Calculated properties

## BAl2Sb2As (P3m1)
SevenNet-l3i5 (machine-learned potential) results
isotropic shear modulus μ (Hill approximation): 16.02 GPa
VRH-averaged elastic modulus E: 43.93 GPa
elastic stiffness c11: 64.99 GPa
elastic stiffness c12: 42.71 GPa
elastic stiffness c13: 50.20 GPa
elastic stiffness c33: 119.2 GPa

## Al$_{2}$AsSb (P3m1, No. 156)
LDA results
isotropic shear modulus μ (Hill approximation): 32.78 GPa
VRH-averaged elastic modulus E: 83.91 GPa
elastic stiffness c11: 111.1 GPa
elastic stiffness c12: 43.02 GPa
elastic stiffness c13: 32.93 GPa

## aluminum phosphide (R-3m, No. 166), same cell size and shape as GaP
PET-OMat-S+D3(BJ) (machine-learned potential) results
isotropic shear modulus μ (Hill approximation): 41.39 GPa
VRH-averaged elastic modulus E: 107.0 GPa
elastic stiffness c11: 147.1 GPa
elastic stiffness c12: 60.49 GPa
elastic stiffness c13: 45.62 GPa
elastic stiffness c33: 175.8 GPa

## wurtzite HgTe (P63mc), on the lattice of CdTe
PET-OMat-S (machine-learned potential) results
isotropic shear modulus μ (Hill approximation): 12.40 GPa
VRH-averaged elastic modulus E: 33.01 GPa
elastic stiffness c11: 51.12 GPa
elastic stiffness c12: 28.46 GPa
elastic stiffness c13: 18.65 GPa
elastic stiffness c33: 58.99 GPa
observed: unstrained HgTe (F-43m): shear modulus 14.7 GPa, Young's modulus 39.4 GPa (290 K, Hill average from single-crystal stiffnesses)